Calculations on CuPt-ordered AlGaAs2 (R3m) with GGA-PBE yield a formation energy per atom of -0.42 eV/atom. Calculations on Ge$_{2}$SiC (P$\bar{4}$m2, #115) (+1% (001) biaxial strain) with GFN1-xTB (tight binding) yield a cell volume per atom of 18.2 Å³/atom. With SevenNet-l3i5 (machine-learned potential), we obtain for Re$_{3}$MoS$_{4}$Te$_{4}$ (R3m, #160) a compression modulus of 48 GPa. Calculations on WS$_{3}$ (tungsten trisulphide) (P4/nmm, #129) with GGA-PBE yield a lowest optical-branch frequency at the BZ center (negative for an imaginary mode) of -85.53 cm^-1. Calculations on ScInTe3 (P3m1) with r2SCAN+D3(BJ) yield a formation energy per atom of -0.72 eV/atom. In the lab, MgO (Fm-3m) shows an electronic permittivity of 2.95 (table mostly at 300 K). Calculations on MgO (magnesia) (P6$_{3}$/mmc, #194) with GGA-PBEsol yield a lowest optical-branch frequency at the BZ center (negative for an imaginary mode) of -35.27 cm^-1 and an ε$_{∞}$ (isotropic average) of 2.667. Calculations on Mo$_{2}$VGeSi$_{5}$ (Cm, #8) with DFT-LDA (remark: doubtful: it includes the strain energy of another functional's geometry) yield a formation energy per atom of -0.49 eV/atom. Calculations on SnGeSi$_{2}$O$_{8}$ (Pm, #6) with SevenNet-l3i5+D3(BJ) (machine-learned potential) yield a lowest optical-branch frequency at the BZ center (negative for an imaginary mode) of 148.7 cm^-1. With GGA-PBEsol, we obtain for Fe2Ni (C2/m) (-1% biaxial strain in the (001) plane) an electronic density of states near the Fermi level (within about 0.2 eV) of 0.969 states/eV per atom, a spin polarisation near the Fermi level of -5.76 %, a highest spin magnetic moment among all atomic sites of 2.388 μB, a ΔE vs. the undeformed cell of 1.723 meV per atom and an average in-plane normal stress (+ tensile, − compressive) of -2.519 GPa. Calculations on Ta3Nb3Ga2 (Pmm2) with WC (remark: doubtful: it includes the strain energy of another functional's geometry) yield a formation energy per atom of -0.15 eV/atom. Calculations on Mn$_{10}$Ge$_{3}$Si$_{3}$ (P$\bar{6}$2m, #189) with GGA-PBE yield a formation energy per atom of -0.19 eV/atom. Experiment gives AlF3 (R-3c) a volume of 10.90 Å³/atom (diffraction). Calculations on cubic aluminium fluoride with GGA-PBEsol yield a cell volume per atom of 11.7 Å³/atom. With GGA-PBE, we obtain for Zn$_{2}$SSe (P$\bar{4}$m2, #115) (uniaxially strained by +2.4% along [001]) (remark: without LO-TO splitting) an ω$_{max}$(Γ) of 268 cm^-1. With LAK, we obtain for VWN$_{2}$ (P3m1, #156) an electronic density of states at the Fermi level N(E$_{F}$) of 0.328 states/eV per atom. With GGA-PBE, we obtain for Nb$_{2}$ScLaO$_{8}$ (I$\bar{4}$, #82) (uniaxially strained by +3% along [001]) (remark: doubtful) a conduction-band effective mass of 2.08 m₀. As measured, ScN (Fm-3m) has a formation enthalpy of -284.5 kJ/mol (single crystal, 298 K). Calculations on ScN (scandium mononitride) (P6$_{3}$/mmc, #194) with MACE-MPA-0+D3(BJ) (machine-learned potential) yield a formation energy per atom of -1.99 eV/atom. Calculations on ZnMg$_{3}$S$_{3}$Se (Pmm2, #25) (-2% (001) biaxial strain) with WC yield a conduction-band effective mass of 0.21 m₀. With PET-OMat-S (machine-learned potential), we obtain for YNaSi$_{2}$O$_{6}$ (P4/mmm, #123) (at 4 gigapascals) an elastic modulus C$_{44}$ of 192.4 GPa. With DFT-LDA, we obtain for Ru$_{2}$NbTa (I4/mmm, #139) (at 7.5 gigapascals) an electronic density of states near the Fermi level (within about 0.2 eV) of 1.072 states/eV per atom and a ⟨v$_{F}$⟩ of 4.201 10⁵ m/s. Calculations on Co$_{2}$MgCs$_{3}$F$_{9}$ (P6$_{3}$/mmc, #194) with PBE+U yield a cell volume per atom of 16.2 Å³/atom. Calculations on Ge3Sn (P-4m2) with revPBE yield an electronic density of states near the Fermi level (within about 0.2 eV) of 0.058 states/eV per atom. Calculations on B$_{6}$N$_{5}$As (Cm, #8) with r²SCAN (remark: doubtful) yield a hole eff. mass (directional harmonic avg.) of 0.300 m₀. Calculations on ScGe$_{2}$SbTe$_{5}$ (P3m1, #156) with PBE0 yield a calculated minimum vertical band gap of 1.276 eV. Calculations on Al$_{2}$InN$_{3}$ (P3m1, #156) with LAK yield a formation energy per atom of -0.99 eV/atom. Calculations on LiFeSi2 (Cmcm) with GGA-PBEsol yield an electronic density of states near the Fermi level (within about 0.2 eV) of 0.544 states/eV per atom. With GGA-PBEsol, we obtain for Fe2PdPt3Ni2 (Pmmm) a formation energy per atom of -0.15 eV/atom. Calculations on a 2D form of MoS$_{2}$ (molybdenum disulphide) with HSE yield a conduction band minimum below the vacuum level of 4.21 eV. With GGA-PBEsol, we obtain for ZnMgGe$_{2}$O$_{6}$ (R3, #146) a lowest optical-branch frequency at the BZ center (negative for an imaginary mode) of 130.7 cm^-1. With r²SCAN, we obtain for a 2D form of HfSSe (uniaxially strained by +0.8% along a shortest lattice vector) (remark: doubtful) a conduction-band effective mass of 0.39 m₀. With MACE-MPA-0 (machine-learned potential), we obtain for Cd4InGaO6 (P2/m) a cell volume per atom of 13.6 Å³/atom. In experiments on unstrained WS2 (P63/mmc), the highest zone-centre phonon is 438.3 cm⁻¹ (powder, 300 K, infrared reflectance). With DFT-LDA, we obtain for WS$_{2}$ (tungsten disulphide) (P6$_{3}$/mmc, #194) (+4.5% uniaxial deformation along [1$\bar{1}$00], cell otherwise fixed) (remark: without LO-TO splitting) an ω$_{max}$(Γ) of 431 cm^-1. With GGA-PBE, we obtain for InGa2AlO6 (R3) (-4.5% uniaxial strain along [1-100]) a calculated bandgap of 2.38 eV.